orthorhombic Ge2 Nb1 Ti1 in Cmmm, #65 | PET-OMAD-S (machine-learned potential) | G_VRH 43.19 GPa | aggregate Young's modulus Y (VRH) 117.2 GPa | VRH Poisson's ratio 0.357 | polycrystalline longitudinal elastic wave velocity vl 5.133 km s⁻¹ | vt (polycrystal) 2.422 km s⁻¹ | θD from elastic constants 321.2 K
(110) tetragonal Ag1 Cu1 Ti4 surface in P4/mmm, #123, d_slab = 8.2 Å | r²SCAN+rVV10 | vacuum work function 4.10 eV
B20 PtGa, Si_Ga center, substituted fraction x = 1/16 | MACE-MPA-0 (machine-learned potential) | energy of substitution 0.30 eV
(110) body-centered cubic W surface, d_slab = 11.2 Å | PBEsol | vacuum work function 4.86 eV; vs measured: work function = 5.14 eV ((110) face, approximate effective value, recrystallized wire, surface ionization of Na)
Na8Ti3SnO12 in C2 | MACE-MPA-0 (machine-learned potential) | formation energy from the elements -2.36 eV atom⁻¹
tetragonal Co2 Cu1 Ni1 in I4/mmm, #139 | WC | net spin moment 0.96 μB/atom
(110) cubic GaP surface, d_slab = 11.7 Å | PBEsol | valence band maximum below the vacuum level 5.35 eV; vs measured: ionisation energy = 5.95 eV ((110) face)
(11-20) trigonal C1 Ge1 Si1 Sn1 surface in P3m1, #156, d_slab = 3.7 Å | PBE+D3 | electron affinity χ 3.94 eV
Sn2SSe2Te in P3m1, neutral Te vacancy, 24-atom cell, from the pure elements | revPBE+D3(BJ) (remark: doubtful: it includes the strain energy of another functional's geometry) | formation energy 0.95 eV
Cr1 S2 Si1 Te1, 2D slab | rSCAN (remark: not the ground state) | valence band maximum below the vacuum level 5.79 eV
Ge2SbAsTe5 in P3m1, Si substituting for Ge (site 2 of 2), 1 in 8 | rev-vdW-DF2 (remark: doubtful) | energy of substitution 0.56 eV
(001) rock-salt PbTe surface, d_slab = 9.7 Å | HSE06@PBE | electron affinity χ 3.57 eV; vs measured: PbTe (cubic, Fm-3m): electron affinity = 4.6 eV (298 K)
Bi1 S3 Sb1, 2D slab | PBE+D3(BJ) | hole eff. mass (directional harmonic avg.) 1.366 m_e
orthorhombic Al1 N3 Sc2 in Immm, #71 | PBEsol | calculated band gap 0.38 eV
NiAs-type SnCu, Sn_Cu^0 center, 32-atom host supercell, Cu-rich regime | PET-OMat-S (machine-learned potential) | formation energy 0.84 eV
(100) orthorhombic As3 Ga1 In2 surface in Imm2, #44, d_slab = 8.4 Å | PW91 (remark: doubtful: it includes the strain energy of another functional's geometry) | surface energy per unit area 0.46 J/m2